First-principles data

We ran LDA on laurionite-type HPbOBr(100) (7.3 Å thick film) and found that its electron affinity χ is 4.02 eV. We ran PBE+D4 on the (110) surface of CuSe (F-43m) (9.6 Å film) and found that its work function Φ is 5.72 eV. When a thin film exposing the (110) face of intermetallic NiW (around 9 angstroms thick, outermost tungsten swapped out for platinum) is calculated with r²SCAN, the density of states within about 0.2 eV of the Fermi energy is 0.937 states/eV per atom. When magnesium tin lead bromide (MgSnPbBr6) (#149) is calculated with PBEsol, the enthalpy of formation is -1.13 eV atom⁻¹. When sodium silver fluoride (Na5AgF6) (#10) is calculated with PBE, the a-axis lattice constant is 5.837 Å, the b is 3.344 Å and the length of lattice vector c is 8.300 Å. We ran LDA on intermetallic Li2AuGa(110) (#216) (8.7 Å thick film) and found that its work function Φ is 4.13 eV. When the (11-20) surface of Al2O3 (R3m) (10.6 Å film) is calculated with HSE06@PBE, the theoretical direct gap E_g,dir is 5.134 eV. In experiments on bulk Al2O3 (corundum, R-3c), the band gap is 9.1 eV (300 K, normal-incidence specular reflectance). When gallium aluminum arsenide (Ga2AlAs3) (#8) is calculated with PBE, the volume is 23.7 Å³ per atom. We ran PBE on a (001)-oriented surface of indium scandium aluminum oxide (InScAl2O6) (#14) (5.1 Å thick film) and found that its ionization potential is 6.48 eV. When a (100)-oriented surface of rubidium palladium telluride (Rb2PdTe2) (#71) (8.0 Å thick film) is calculated with optB88-vdW, the work function Φ is 3.01 eV. We ran PBE+D3(BJ) on a 2D slab of Bi4AsTe4Cl (#12) (layer count 2) (remark: doubtful: the gap is so narrow that the bands may be crossed or inverted) and found that its theoretical direct gap E_g,dir is 0.165 eV. When a (110)-oriented surface of niobium monophosphide (NbP) (#109) (4.7 Å thick film) is calculated with revPBE, the theoretical band gap E_g is 0.00 eV. Experimentally, bulk NbP (I41md) has a band gap of 0 eV (a metal, no gap).